Simulation summary

According to DFT-HSE06, ordered Cd<sub>0.75</sub>Zn<sub>0.25</sub>S<sub>0.5</sub>Te<sub>0.5</sub> (space group R3m) (+0.5% (0001) biaxial strain) has an a of 4.346 Å, a c of 42.30 Å, a ρ<sub>calc</sub> of 5.199 g/cc, an average nearest-neighbor distance ⟨d<sub>NN</sub>⟩ of 2.553 Å, a minimum distance from Cd to its nearest neighbors of 2.534 Å and a distance from cadmium to the furthest atom in its first coordination sphere of 2.836 Å.
According to DFT-PBEsol, TaWN<sub>2</sub> (space group P-6m2) has an a of 2.887 Å, a c of 5.743 Å, a ρ<sub>calc</sub> of 15.74 g/cc, an average nearest-neighbor distance ⟨d<sub>NN</sub>⟩ of 2.194 Å, a minimum distance from N to its nearest neighbors of 2.188 Å and a distance from nitrogen to the furthest atom in its first coordination sphere of 2.212 Å.
At the DFT-r2SCAN level, IrSn<sub>2</sub> (space group Fm-3m) shows an a of 6.374 Å, a ρ<sub>calc</sub> of 11.02 g/cc, an average nearest-neighbor distance ⟨d<sub>NN</sub>⟩ of 2.760 Å, a minimum distance from Ir to its nearest neighbors of 2.760 Å and a distance from iridium to the furthest atom in its first coordination sphere of 2.760 Å. In experiments on it, a = 6.34 Å (cF12).
According to DFT-PBEsol, VCo5Ga6 (space group Immm) (+1% biaxial strain in the (010) plane) has an a of 4.074 Å, a b lattice parameter of 5.771 Å, a c of 12.23 Å, a ρ<sub>calc</sub> of 8.824 g/cc, an average nearest-neighbor distance ⟨d<sub>NN</sub>⟩ of 2.465 Å and a minimum distance from V to its nearest neighbors of 2.544 Å.
At the DFT-PBEsol level, GeSiO4 (space group C2221) (+1.5% biaxial strain in the (010) plane) shows an a of 7.182 Å, a b lattice parameter of 7.052 Å, a c of 7.119 Å, a ρ<sub>calc</sub> of 3.035 g/cc, an average nearest-neighbor distance ⟨d<sub>NN</sub>⟩ of 1.649 Å and a minimum distance from O to its nearest neighbors of 1.630 Å.
According to DFT-PBEsol, RuCoNi<sub>2</sub>Si<sub>8</sub> (space group R-3m) has an a of 3.809 Å, a c of 37.95 Å, a ρ<sub>calc</sub> of 5.243 g/cc, an average nearest-neighbor distance ⟨d<sub>NN</sub>⟩ of 2.323 Å, a minimum distance from Ni to its nearest neighbors of 2.331 Å and a distance from nickel to the furthest atom in its first coordination sphere of 2.350 Å.
At the DFT-r2SCAN level, AgSnTlS<sub>3</sub> (space group Cmcm) (-1.6% (001) biaxial strain) shows an a of 3.800 Å, a b lattice parameter of 13.91 Å, a c of 10.66 Å, a ρ<sub>calc</sub> of 6.213 g/cc, an average nearest-neighbor distance ⟨d<sub>NN</sub>⟩ of 2.530 Å and a minimum distance from Sn to its nearest neighbors of 2.598 Å.
According to r2SCAN+D3(BJ), C<sub>4</sub>H<sub>8</sub>N<sub>10</sub>O<sub>8</sub> (space group P-1) (-1.5% (001) biaxial strain) has an a of 5.672 Å, a b lattice parameter of 7.183 Å, a c of 8.340 Å, a ρ<sub>calc</sub> of 1.927 g/cc, an average nearest-neighbor distance ⟨d<sub>NN</sub>⟩ of 1.197 Å and a minimum distance from H to its nearest neighbors of 1.021 Å. In experiments on C4H8N10O8 (P-1), a = 5.769, b = 7.321, c = 8.406 Å (single crystal, 296 K, single-crystal X-ray diffraction, on the paper's own axes).
At the DFT-PBEsol level, Fe<sub>5</sub>Co<sub>2</sub>Pd (space group I-4m2) (+1% (001) biaxial strain) shows an a of 4.035 Å, a c of 11.56 Å, a ρ<sub>calc</sub> of 8.888 g/cc, an average nearest-neighbor distance ⟨d<sub>NN</sub>⟩ of 2.452 Å, a minimum distance from Pd to its nearest neighbors of 2.515 Å and a distance from palladium to the furthest atom in its first coordination sphere of 2.894 Å.
According to DFT-r2SCAN, AgIn (space group Pm-3m) has an a of 3.461 Å, a ρ<sub>calc</sub> of 8.923 g/cc and an average nearest-neighbor distance ⟨d<sub>NN</sub>⟩ of 2.997 Å.
According to DFT-r2SCAN, PdPtB (space group P2/m) (+0.75% (001) biaxial strain) has an a of 4.567 Å, a b lattice parameter of 3.225 Å, a c of 5.282 Å, a ρ<sub>calc</sub> of 13.34 g/cc, an average nearest-neighbor distance ⟨d<sub>NN</sub>⟩ of 2.120 Å and a minimum distance from B to its nearest neighbors of 2.101 Å.
According to DFT-r2SCAN, La<sub>2</sub>AsSe (space group Pmmn) has an a of 4.350 Å, a b lattice parameter of 6.148 Å, a c of 8.720 Å, a ρ<sub>calc</sub> of 6.148 g/cc and an average nearest-neighbor distance ⟨d<sub>NN</sub>⟩ of 3.039 Å.
According to DFT-r2SCAN, Hf<sub>3</sub>Ta<sub>2</sub>N<sub>5</sub> (space group C2/m) (+3.6% (001) biaxial strain) has an a of 10.98 Å, a b lattice parameter of 3.269 Å, a c of 7.579 Å, a ρ<sub>calc</sub> of 13.68 g/cc, an average nearest-neighbor distance ⟨d<sub>NN</sub>⟩ of 2.206 Å and a minimum distance from Ta to its nearest neighbors of 2.212 Å.
At the DFT-PBEsol level, Na2BeGeP2 (space group P3m1) shows an a of 3.639 Å, a c of 10.12 Å, a ρ<sub>calc</sub> of 2.712 g/cc and an average nearest-neighbor distance ⟨d<sub>NN</sub>⟩ of 2.504 Å.
At the DFT-r2SCAN level, ordered NaZnGe<sub>0.5</sub>Sn<sub>0.5</sub> (space group P-6m2) shows an a of 4.550 Å, a c of 6.985 Å, a ρ<sub>calc</sub> of 4.882 g/cc and an average nearest-neighbor distance ⟨d<sub>NN</sub>⟩ of 2.787 Å.
At the DFT-HSE06 level, Cd<sub>5</sub>ZnS<sub>2</sub>Te<sub>4</sub> (space group Cm) shows an a of 22.89 Å, a b lattice parameter of 4.432 Å, a c of 7.707 Å, a ρ<sub>calc</sub> of 5.420 g/cc, an average nearest-neighbor distance ⟨d<sub>NN</sub>⟩ of 2.619 Å and a conventional unit-cell parameter β of 109.6 deg.